DFT results

## rock-salt niobium carbide
SCAN results
V/N: 11.2 Å³ per atom
measured: volume = 11.16 Å³/atom (diffraction)

## octalithium stannate (Li8SnO6) (space group R-3, #148)
DFT-LDA results
calculated energy band gap: 4.04 eV

## zinc selenide (ZnSe), at p = 1.5 GPa
GW (G₀W₀@PBEsol) results
calculated E_g^dir: 2.444 eV
measured: ZnSe (F-43m) at ambient pressure: band gap = 2.8 eV (bulk)

## anti-CdI2-type tantalum hemicarbide, at p = 3 GPa
DFT-LDA results
density of states within about 0.2 eV of the Fermi energy: 0.241 states/eV per atom